formula	space group	system	functional	remark	result	experiment
zirconium sulfide (ZrS2)	P63mc, No. 186	-	PBE+D3(BJ)	-	calculated band gap 0.79 eV	ZrS2 (1T, P-3m1): band gap = 1.7 eV
calcium lead zirconium oxide (CaPbZr2O6)	Amm2, No. 38	-	GGA-PBEsol	-	energy of formation -2.95 eV per atom	-
LiNbO3-type ZnGeO3	R3c	+1% biaxial strain in the (0001) plane	GGA-PBEsol	-	strain normal to the (0001) plane -0.751 %	-
1T-SnSe2	P-3m1, No. 164	under biaxial strain of +1.2% in the (0001) plane	GW (G0W0 from PBE)	-	calculated band gap 0.65 eV	unstrained SnSe2 (CdI2 type (C6), P-3m1): band gap = 1.0 eV (indirect)
NiP2TiSe6	C2, No. 5	-	rev-vdW-DF2	-	volume 22.7 Å³ per atom	-
GaInAsSb	Pmm2, No. 25	-	PET-MAD-S 1.6 (machine-learned potential)	-	volume 28.6 Å³ per atom	-
Mg3HgS2Se2	Pmm2, No. 25	-	PET-OMat-S (machine-learned potential)	without LO-TO splitting	top optical phonon 329 cm⁻¹	-
rhombohedral BiFeO3	R3c, No. 161	under biaxial strain of +1.2% in the (0001) plane	GGA-PBEsol	doubtful	calculated band gap 0.99 eV	-
calcium zirconium carbide (CaZrC4)	P2/m, No. 10	ordered, space group P-1, 67% unlike pairs	PET-OMat-S (machine-learned potential)	doubtful	transverse speed of sound in a polycrystal 3.289 km/s; elastic Debye temperature 468.3 K	-
SiGe	P3m1, No. 156	-	Tersoff (force field)	-	volume 21.3 Å³ per atom	-
scandium titanium carbide (ScTi3C4)	Cmmm, No. 65	under biaxial strain of -1.5% in the (010) plane	GGA-PBE	-	density of states within about 0.2 eV of the Fermi level 0.259 states/eV per atom; energy relative to the unstrained cell 8.012 meV/atom; mean in-plane stress, positive in tension -8.337 GPa	-
gallium aluminum nitride (Ga2AlN3)	P3m1, No. 156	-	HSE06@PBE	-	calculated smallest direct gap 3.990 eV	Ga2AlN3 (alloy, P63mc): band gap = 4.09 eV (film, photoluminescence peak)
hafnium cobalt platinum silicide (Hf2CoPtSi4)	Pm, No. 6	-	MACE-MPA-0 (machine-learned potential)	doubtful: it relaxed to a cell whose proportions differ from the given one's by over 8%; without LO-TO splitting	top optical phonon 320 cm⁻¹	-
gadolinium palladium silicide (Gd3Pd2Si3)	Cmcm, No. 63	-	PBE+U	-	largest spin moment on one atom 6.970 μB	-
LuSbAs	C2	-1.5% uniaxial strain along [010]	GGA-PBEsol	-	longest distance from As to its first shell of neighbours 3.200 Å; mean transverse strain 0.392 %	-
hcp Mg	P63/mmc, No. 194	under biaxial strain of +1% in the (0001) plane	GGA-PBEsol	-	strain normal to the (0001) plane -0.598 %	-
SnGe3	P-4m2	+2% biaxial strain in the (100) plane, other dimensions held	GFN1-xTB (tight binding)	-	energy relative to the unstrained cell 9.720 meV/atom; mean in-plane stress, positive in tension 2.811 GPa	-
cadmium mercury oxide (Cd3HgO4)	C2/m, No. 12	-	r²SCAN	-	calculated band gap 0.60 eV	-
sodium iridium platinum oxide (Na8IrPtO8)	P4/m, No. 83	+3.6% [110] uniaxial strain	GGA-PBEsol	-	lattice constant c 4.638 Å; density 4.771 g/cm³; mean distance to the nearest neighbour 2.095 Å; shortest distance from Pt to its first shell of neighbours 1.965 Å; longest distance from Pt to its first shell of neighbours 1.967 Å; mean transverse strain -0.486 %	-
intermetallic Ho2NiIn3	P63/mmc, No. 194	-	GGA-PBE	-	energy of formation -0.33 eV per atom	-
β-MoGe2	-	shear strain of +3.6% between the [100] and [001] directions	DFT-LDA	-	density of states within about 0.2 eV of the Fermi level 0.259 states/eV per atom; mean Fermi velocity 4.023 10⁵ m/s	-
mercury manganese sulfide (HgMnS2)	Cm, No. 8	under biaxial strain of -0.8% in the (001) plane	GGA-PBE	-	lattice constant a 6.914 Å; lattice constant b 4.058 Å; lattice constant c 6.746 Å; density 5.609 g/cm³; mean distance to the nearest neighbour 2.428 Å; shortest distance from S to its first shell of neighbours 2.377 Å	-
rock-salt PbSe	Fm-3m	+0.5% biaxial strain in the (111) plane	PW91	-	calculated band gap 0.21 eV	unstrained PbSe (cubic, Fm-3m): band gap = 0.27 eV (300 K)
intermetallic TaNbCo4	P-6m2, No. 187	AFM stacking of FM (11-20) layers	GGA-PBEsol	doubtful	net moment 0.11 μB per atom	-
zirconium manganese cobalt telluride (Zr12MnCoTe4)	P-62m, No. 189	-	DFT-LDA	-	density of states within about 0.4 eV of the Fermi level 0.822 states/eV per atom	-
alpha-Ti3AlC2	-	-	GGA-PBEsol	-	energy of formation -0.84 eV per atom	-
rutile TiO2	P42/mnm, No. 136	-	DFT-LDA	without LO-TO splitting	top optical phonon 817 cm⁻¹	highest zone-centre phonon = 826 cm⁻¹ (rutile, Raman)
ZnSiAs2	P3m1, No. 156	-	GGA-PBEsol	-	energy of formation -0.05 eV per atom	ZnSiAs2 (I-42d): formation enthalpy = -92.9 kJ/mol
Sb2O2BrI	P4mm, No. 99	-	PBE+D3(BJ)	-	lowest optical phonon at the zone centre (negative if imaginary) -26.97 cm⁻¹; mean electronic relative permittivity 8.266; long-wavelength refractive index (mean over directions) 2.875	-
vanadium tin niobium sulfide (VSn2NbS8)	P2/m, No. 10	-	LAK	-	density of states within about 0.4 eV of the Fermi level 0.177 states/eV per atom; spin polarisation near the Fermi level 70.33 %; largest spin moment on one atom 1.627 μB	-
Ge2HfN4	P21/m, No. 11	-	PBE0	-	calculated band gap 3.59 eV	-
H2TeO4	P212121, No. 19	under biaxial strain of -1.5% in the (001) plane	rev-vdW-DF2	doubtful	hole mass (harmonic mean over directions) 5.343 m_e	-